DFT-PBEsol run on ZnNi2TiSr (No. 38), (001)-plane biaxial strain: +2%, cell clamped out of plane finished: calculated electronic band gap = 0.00 eV
HSEsol run on NiCsCl3 (No. 194) finished: calculated electronic band gap = 3.88 eV [observed: optical gap = 3.51 eV (powder, diffuse reflectance)]
DFT-r2SCAN run on Co2AgLiO4 (No. 12) finished: calculated electronic band gap = 1.31 eV
GW (G0W0 from PBE) run on 2H-InCuO2 (No. 194), -3.6% (0001) biaxial strain finished: calculated electronic band gap = 1.50 eV
DFT-PBE run on GaInSc2Y4N8 (No. 8), -3.6% (001) biaxial strain finished: calculated electronic band gap = 0.56 eV
WC run on TiRh (Pm-3m), on the lattice of FeRh finished: calculated electronic band gap = 0.00 eV [observed: unstrained TiRh (phase not stated): band gap = 0 eV (a metal, no gap)]
GW (G0W0 from PBE) run on Mg4Se3S (No. 221), under +3.6% shear between [001] and [110] finished: calculated electronic band gap = 2.79 eV
DFT-HSE06 run on InCuSe2 (No. 31) finished: calculated electronic band gap = 0.00 eV [observed: InCuSe2 (I-42d): band gap = 1.0 eV]
GW (G0W0 from PBEsol) run on Li3PS4 (I-42m), +1.5% biaxial strain in the (110) plane finished: calculated electronic band gap = 4.53 eV
DFT-r2SCAN run on GeS (No. 63), in the unit cell of SnS finished: calculated electronic band gap = 1.48 eV [observed: unstrained GeS (orthorhombic, Pnma): band gap = 1.65 eV (direct)]
DFT-HSE06 run on O2-CoLiO2, -0.75% (0001) biaxial strain finished: calculated electronic band gap = 4.25 eV
mBJ run on Fe3RuSi4 (No. 146), -0.5% (0001) biaxial strain (remark: doubtful: the k-points may have missed a band edge, or a crossing of bands) finished: calculated electronic band gap = 0.27 eV